ZrHfAsP in P6̄m2, No. 187 by MACE-MPA-0 (machine-learned potential) -> atomic volume 19 Å³ per atom
Cs₂MgCl₄ (cesium magnesium chloride) in I4/mmm, No. 139 by PBEsol+D3(BJ) -> atomic volume 29 Å³ per atom [experimental value: Cs2MgCl4 (Pnma): volume = 34.72 Å³/atom (diffraction)]
intermetallic WPt₄Al₃ in P4/mmm, No. 123 by optB88-vdW -> atomic volume 15 Å³ per atom
intermetallic Rh₄NiIrAl₆ in I4/mmm, No. 139 by HSE03 -> atomic volume 13 Å³ per atom
Sn8PbGe in P4/m by r2SCAN meta-GGA -> atomic volume 27 Å³ per atom
Sn₆Si₃Ge in R3m, No. 160 by MACE-MPA-0 (machine-learned potential) -> atomic volume 29 Å³ per atom
Pd₃Ge (palladium germanide) in I4/mcm, No. 140 by DFT-LDA -> atomic volume 14 Å³ per atom
lithium oxide (Li₂O) in P4₂/mnm, No. 136, +3% equibiaxial strain in (001) by r2SCAN meta-GGA -> atomic volume 10 Å³ per atom [experimental value: unstrained Li2O (Fm-3m): volume = 8.26 Å³/atom (diffraction)]
SnCdSiO₅ in C2/c, No. 15, at p = 8 GPa by HSE06 hybrid DFT -> atomic volume 12 Å³ per atom
Ca₂YS₃ (calcium yttrium sulfide) in P3̄m1, No. 164 by PET-OMat-S (machine-learned potential) -> atomic volume 22 Å³ per atom
L12 TaIr3 in Pm-3m, at 8 GPa by HISS -> atomic volume 14 Å³ per atom [experimental value: TaIr3 (Pm-3m) at ambient pressure: volume = 14.70 Å³/atom (diffraction)]
CaKAt₃ in P6₃/mmc, No. 194 by r2SCAN+D3(BJ)-ATM -> atomic volume 48 Å³ per atom
intermetallic CoNi₂AgAl₄ in P4/mmm, No. 123 by SevenNet-0 (machine-learned potential) -> atomic volume 13 Å³ per atom
cubic perovskite FeBaO₃, at p = 6 GPa by r2SCAN meta-GGA -> atomic volume 12 Å³ per atom [experimental value: FeBaO3 (R3m) at ambient pressure: volume = 13.08 Å³/atom (293 K, diffraction)]
In₇As₂Sb₅ in R3m, No. 160, under uniaxial strain of -0.75% in the [112̄0] direction by DFT (PBEsol) -> atomic volume 33 Å³ per atom
MgLa₂HfO₆ (magnesium lanthanum hafnium oxide) in R3̄, No. 148 by r2SCAN+D3(BJ)-ATM -> atomic volume 13 Å³ per atom